Computed values

Task: estimate the DFT (r2SCAN) result for O3Rb2Te (space group C2/m, No. 12).
Answer: calculated direct band gap 4.09 eV

Task: estimate the DFT (r2SCAN) result for KBe4SbO7 (space group F-43m).
Answer: average volume per atom 9 A^3/atom

Task: estimate the r²SCAN+rVV10 result for AcFeSi (space group P4/nmm, No. 129).
Answer: average volume per atom 22 A^3/atom

Task: estimate the PBEsol+DMFT at 1200 K with a fixed double counting, paramagnetic result for Fe7Sn (space group Im-3m) (double counting: fixed, kelvin: 1200).
Answer: DMFT-calculated electronic gap of the paramagnet 0.0 eV, largest long-lived local moment of the paramagnet along a single axis from dynamical mean-field theory 2.3 μB and maximum instantaneous local moment along a single axis (DMFT) 2.62 μB

Task: estimate the DFT-PBE result for CsInO2 (space group I-42d).
Answer: average volume per atom 22 A^3/atom

Q: What does QSGW give for BrF5Rb2Si (space group P4/nmm, No. 129)?
A: The minimum vertical gap Eg,dir in qsGW is 9.74 eV.

Q: What does DFT (r2SCAN) give for BeNTi2Zr (space group Cmcm, No. 63)?
A: The average volume per atom is 14 A^3/atom.

Task: estimate the PBEsol+U+V result for Mn2O3 (space group C2/c, No. 15) (element: Mn).
Answer: average U value from linear response theory 7.50 eV, average intersite interaction V with the ligands from linear-response theory 1.09 eV and PBEsol+U+V d-orbital weight at the VBM 22 %

Q: What does r²SCANh give for chalcopyrite InLiSe2 (space group I-42d, No. 122)?
A: The calculated bandgap energy is 2.7 eV.
In experiments on InLiSe2 (Pna21), the band gap is 2.85 eV.

Q: What does DFT (r2SCAN) give for Co8H (space group R-3m, No. 166)?
A: The site magnetic moment (max.) is 1.97 μB, the saturation magnetization is 0.00 T, the modulus of the electron spin polarization P(EF) is 0.0 % and the energy by which FM order is favored over the best competing order is -12 meV per magnetic atom.

Task: estimate the r²SCAN+rVV10 result for Ac2CuO6Tc (space group P21/c, No. 14).
Answer: ρ_calc 9.19 g/cm^3, signed distance to the hull of all other phases (positive above) -30 meV/atom and cohesive energy per atom 6.19 eV atom⁻¹

Task: estimate the r²SCAN+rVV10 result for PbCeCl6 (space group P-31c).
Answer: formation enthalpy -1.9 eV atom⁻¹

Task: estimate the DFT (r2SCAN) result for HfMoNTi (space group P4/nmm, No. 129).
Answer: ρ_calc 9.98 g/cm^3, cohesive energy per atom 6.42 eV atom⁻¹ and DOS at the Fermi level 0.54 per eV per atom

Task: estimate the hybrid DFT (HSE06) result for Cs2F6LuNa (space group Fm-3m, No. 225).
Answer: average volume per atom 19 A^3/atom

Task: estimate the r²SCAN+rVV10 result for TlAuBr3 (space group C2/m).
Answer: shear modulus G 7 GPa and tensile modulus 18 GPa

Q: What does r²SCAN+rVV10 give for MoNb3TaTi3 (space group R3m, No. 160)?
A: The net magnetic moment μ is 0.0 Bohr magnetons per atom.

Q: What does r²SCAN+U+rVV10 give for Cl6TiV2 (space group P-31c, No. 163)?
A: The ρ_calc is 3.03 g/cm^3.

Q: What does DFT (r2SCAN) give for OSTh (space group P4/nmm, No. 129)?
A: The net magnetic moment μ is 0.0 Bohr magnetons per atom.

Task: estimate the DFT (r2SCAN) result for La4O12Ti3 (space group R-3, No. 148).
Answer: net magnetic moment μ 0.0 Bohr magnetons per atom

Q: What does hybrid DFT (HSE06) give for K4Cu4AlF15 (space group Pm)?
A: The net magnetic moment μ is 0.0 Bohr magnetons per atom.

Task: estimate the DFT (r2SCAN) result for AlGaGd6Pd (space group Immm, No. 71).
Answer: net magnetic moment μ 5.2 Bohr magnetons per atom

Task: estimate the DFT-PBE result for KAu4Sn2 (space group I4/mcm).
Answer: formation enthalpy -0.2 eV atom⁻¹

Q: What does hybrid DFT (HSE06) give for BaZnO2 (space group P3121)?
A: The average volume per atom is 17 A^3/atom.
When BaZnO2 (P3121) is measured, the volume is 17.00 Å³/atom (diffraction).

Task: estimate the DFT (r2SCAN) result for AlH6Li2Mn (space group P21/c, No. 14).
Answer: net magnetic moment μ 0.0 Bohr magnetons per atom